{"compound": "Ruddlesden-Popper Ba2ZrS4(100)", "system": "9.9 Å thick", "method": "DFT (PBEsol)", "theoretical minimum direct band gap [eV]": 1.420}
{"compound": "InAlN2", "space_group": "P3m1", "method": "HSE06@PBE", "theoretical minimum direct band gap [eV]": 2.052, "experiment": "Al0.5In0.5N (alloy, wurtzite, P63mc): optical gap = 2.56 eV (film, sputtered on sapphire, degenerate n-type 10^20-10^21 cm-3, Burstein-Moss shifted)"}
{"compound": "rock-salt RbH(110)", "space_group": "No. 225", "system": "10.5 Å thick", "method": "HSE06@PBE", "theoretical minimum direct band gap [eV]": 3.330, "experiment": "bulk RbH (Fm-3m): optical gap = 4.91 eV (at an unstated temperature, by optical transmission)"}
{"compound": "fluorite CdF2", "space_group": "Fm-3m", "system": "(111) surface, 9.3 Å film", "method": "WC", "theoretical minimum direct band gap [eV]": 3.393, "experiment": "bulk CdF2 (Fm-3m): smallest direct gap = 8.7 eV"}